According to PBEsol, AgZrTa (Cmme) has a compression modulus of 131 GPa. According to HSE06, HfPdZn₂ (F4̄3m) has a compression modulus of 131 GPa. At the PET-OMat-S (machine-learned potential) level, Ru₂CoCu (R3̄m) shows a compression modulus of 206 GPa. At the HSE06 level, Mn₂IrIn (F4̄3m) (remark: not the ground state) shows a compression modulus of 130 GPa. At the PBEsol level, GaVO₄ (I4̄) shows a compression modulus of 9 GPa. At the PET-OMat-S (machine-learned potential) level, Ti₂RhAl₃ (P3m1) shows a compression modulus of 111 GPa. At the MACE-MPA-0 (machine-learned potential) level, SrCaO2 (I41/amd) shows a compression modulus of 93 GPa. At the PBEsol level, Ti₃VCN (Imm2) shows a compression modulus of 193 GPa. At the PBEsol level, Na₂CuSbS₄ (I4̄2m) shows a compression modulus of 40 GPa. According to PET-OMat-S (machine-learned potential), Mn5FeAl3 (Fmm2) has a compression modulus of 183 GPa. At the PBEsol level, HfTaAl₂ (Cmmm) shows a compression modulus of 140 GPa. At the PET-OMat-S (machine-learned potential) level, Hf₄Nb₄MgIn (Cmmm) shows a compression modulus of 103 GPa. According to PBEsol, Ga₂STe₂ (Imm2) has a compression modulus of 27 GPa. At the PET-OMat-S (machine-learned potential) level, NbTa₃Si₂ (Fmm2) shows a compression modulus of 211 GPa. At the PBEsol level, ZnP₂ (I4₁22) shows a compression modulus of 67 GPa. When ZnP2 (P43212) is measured, the bulk modulus is 63.6 GPa (by ultrasound, on a single crystal). At the PBEsol level, MgCd₄S₂Se₃ (R3m) shows a compression modulus of 54 GPa. According to PBEsol, La₅YSc₂O₁₂ (P1) has a compression modulus of 134 GPa. According to PET-OMat-S (machine-learned potential), RbNaAl₂Si₂ (P4mm) has a compression modulus of 15 GPa. According to r2SCAN, La₂PtGa (Amm2) has a compression modulus of 67 GPa. According to MACE-MPA-0+D3(BJ) (machine-learned potential), Si₂Sb₂Te₅Se (P1) has a compression modulus of 20 GPa. According to PET-OMat-S (machine-learned potential), HfGeS₂ (R3̄m) has a compression modulus of 56 GPa. At the PBEsol level, RhZn₂Ga (P6₃/mmc) shows a compression modulus of 133 GPa. At the PBEsol level, YScGe2O7 (C2) shows a compression modulus of 131 GPa. At the PET-OMat-S (machine-learned potential) level, HgCdSSe (P63mc) shows a compression modulus of 46 GPa.